Ni3Pd2Co2 (Cm, #8) by MACE-MPA-0 (machine-learned potential) -> ΔE_f 0.1 eV/atom
HgSrBa2O4 (P2/m, #10) by DFT (LDA) (remark: doubtful) -> directionally averaged hole effective mass (harmonic mean) 0.907 m0
Zn4NiPt5 (P4/mmm, #123) by BEEF-vdW -> net magnetization 0.1 μB per atom
Cd3MgSr2 (Cm, #8), at the lattice parameters of Sr2MgAl3 by PET-OMat-S (machine-learned potential) -> G_Hill 14.76 GPa, Young's modulus (Voigt–Reuss–Hill average) 40.24 GPa, Poisson's ratio (Voigt–Reuss–Hill average) 0.363, longitudinal wave speed c_L in a polycrystal 3.526 km/s, v_t (polycrystal) 1.634 km/s, θ_D^el 182.9 K
D03 GaFe3 by DFT-r2SCAN (remark: doubtful) -> average volume per atom 12 A^3/atom [experimental value: GaFe3 (Pm-3m): volume = 12.45 Å³/atom (diffraction)]
Ag6Ge2O7 (P21, #4), under uniaxial strain of -1% in the [001] direction by DFT-HSE06 -> theoretical band gap 1.2 eV
SnCoMnHf (F-43m, #216) by BEEF-vdW -> theoretical band gap 0.0 eV
Zn3Mg4O7 (R3m, #160), -4.5% biaxial (11-20) strain at constant perpendicular cell length by DFT-r2SCAN -> m_e* 0.41 m0
Sn4B2TeSe (P-6m2, #187) by DFT-r2SCAN -> ΔE_f 0.4 eV/atom
Ga2IBr (C2/m) by HSE06+D3 -> theoretical minimum direct energy gap 1.303 eV
HfVS4 (C2/m), on the lattice of HfSnS4 by LAK -> theoretical band gap 0.0 eV
Mn2PbF6 (P-31m, #162) by DFT-HSE06 -> average volume per atom 16 A^3/atom